First-principles data

Sn2SbCl in R-3m, No. 166, (11-20) face, film 4.5 angstroms in thickness
functional: DFT (PBE)
electron affinity: 3.91 eV

AlBN2 in Pmc21, No. 26, (010) face, film 15.1 angstroms in thickness
functional: DFT (PBEsol)
electron affinity: 3.13 eV

PbBaSSe in R3m, No. 160, (11-20) face, film 6.8 angstroms in thickness
functional: DFT (PBE)
electron affinity: 2.86 eV

GaS, sheet
functional: revPBE+D3(BJ)
electron affinity: 3.75 eV

tetradymite-type Sb2SeTe2 in R-3m, sheet, 1 layer
functional: DFT (LDA)
electron affinity: 4.55 eV

Zn3BeS3Se in R3m, No. 160, (11-20) face, film 9.4 angstroms in thickness
functional: DFT (LDA)
electron affinity: 3.49 eV

Al2AsP in Pmc21, No. 26, (010) face, film 6.8 angstroms in thickness
functional: DFT (r2SCAN)
electron affinity: 3.91 eV

PtPBr in P3m1, sheet, 5 layers
functional: PBE+D3(BJ)
remark: doubtful
electron affinity: 4.69 eV

In2SeS in P21/m, sheet, 1 layer
functional: PBE+D3(BJ)
electron affinity: 3.69 eV

ZnMg4O5, slab cut parallel to the (100) plane, approximately 13 Å thick, {211} in cubic notation, with tin replacing the outermost magnesium
functional: HSE06@PBE
electron affinity: 4.14 eV

LuLaO3 in P3m1, No. 156, (11-20) face, film 5.6 angstroms in thickness
functional: PBE0@PBE
electron affinity: 0.96 eV

AlSe in C2/m, sheet, 1 layer
functional: r²SCAN+D3(BJ)
electron affinity: 3.37 eV

InSe in R3m, No. 160, two-dimensional structure, 2-layer-thick film
functional: DFT (LDA)
electron affinity: 4.70 eV
lab value: InSe (layered, R3m): electron affinity 4.45 eV (few layers)

Sn2AsBr in Pmn21, sheet, 2 layers
functional: DFT (PBE)
electron affinity: 4.79 eV

zinc-blende FeN, (110) face, film 5.9 angstroms in thickness
functional: RPBE
remark: doubtful
electron affinity: 4.85 eV

Sr3P4 in Fdd2, No. 43, (010) face, film 12.9 angstroms in thickness
functional: PBE+D3(BJ)
electron affinity: 2.29 eV